With PET-OMAD-S (machine-learned potential), we obtain for Al2GaN3 (space group P4/nmm, no. 129) (at 20 gigapascals) an average lattice thermal conductivity at 300 K of 40.63 W/mK, an in-plane (⊥ c) lattice thermal conductivity at 300 K of 44.52 W/mK, a lattice thermal conductivity parallel to c (300 K) of 32.84 W/mK and a Tr(κL)/3 at 300 K with zero isotopic mass variance of 41.01 W/mK. With PET-OMAD-S (machine-learned potential), we obtain for half-Heusler titanium cobalt antimonide (+2.4% (001) biaxial strain) an average lattice thermal conductivity at 300 K of 15.80 W/mK, an in-plane (⊥ c) lattice thermal conductivity at 300 K of 15.11 W/mK, a lattice thermal conductivity parallel to c (300 K) of 17.18 W/mK and a Tr(κL)/3 at 300 K with zero isotopic mass variance of 16.12 W/mK. As measured, unstrained TiCoSb (F-43m) has a thermal conductivity of 24 W/(m K) (polycrystal, 300 K, measured total), a thermal conductivity of 25 W/(m K) (300 K) and a thermal conductivity of 12 W/(m K) (300 K). Calculations on B3P2Sb (space group Imm2, no. 44) (at 4 gigapascals) with PET-OMat-S (machine-learned potential) yield an average lattice thermal conductivity at 300 K of 152.9 W/mK and a Tr(κL)/3 at 300 K with zero isotopic mass variance of 169.5 W/mK. With PET-MAD-S 1.6 (machine-learned potential), we obtain for zinc aluminate spinel (space group Fd-3m, no. 227) (-0.5% (001) biaxial strain) an average lattice thermal conductivity at 300 K of 27.07 W/mK, an in-plane (⊥ c) lattice thermal conductivity at 300 K of 27.69 W/mK, a lattice thermal conductivity parallel to c (300 K) of 25.82 W/mK and a Tr(κL)/3 at 300 K with zero isotopic mass variance of 27.90 W/mK. As measured, unstrained ZnAl2O4 (Fd-3m) has a thermal conductivity of 27.3 W/(m K) (ceramic, 97.0% dense, xenon flash).